{"formula": "CdHg5S4Te2", "sg": "P3m1", "xc": "HISS", "calculated band gap [eV]": 0.00}
{"formula": "Ba3GeN", "sg": "Pm-3m", "xc": "HSE06", "calculated band gap [eV]": 0.00}
{"formula": "Ca4Bi6O13", "sg": "Amm2", "case": "at 15 GPa", "xc": "HSE06", "calculated band gap [eV]": 2.68, "lab value": "Ca4Bi6O13 (Amm2) at ambient pressure: band gap = 2.82 eV (powder, diffuse reflectance)"}
{"formula": "3R-niobium(IV) sulfide", "sg": "R3m", "xc": "LDA (VWN)", "calculated band gap [eV]": 0.00, "lab value": "NbS2 (P63/mmc): band gap = 0 eV (a metal, no gap)"}
{"formula": "Fe6AlGaSi4", "sg": "I4/mmm", "case": "+3% uniaxial strain along [001], other dimensions held", "xc": "rSCAN", "calculated band gap [eV]": 0.00}
{"formula": "MnK2F2Cl4", "sg": "I4/mmm", "xc": "WC", "calculated band gap [eV]": 1.29}
{"formula": "Rh3NiRu4P4", "sg": "P-43m", "xc": "HSE06", "calculated band gap [eV]": 0.00}
{"formula": "FeSi2", "sg": "Fm-3m", "case": "+2.4% biaxial strain in the (001) plane", "xc": "MS-PBEl", "calculated band gap [eV]": 0.00, "lab value": "unstrained FeSi2 (beta (orthorhombic), Cmce): band gap = 0.81 eV (single crystal, 4 K, optical transmission)"}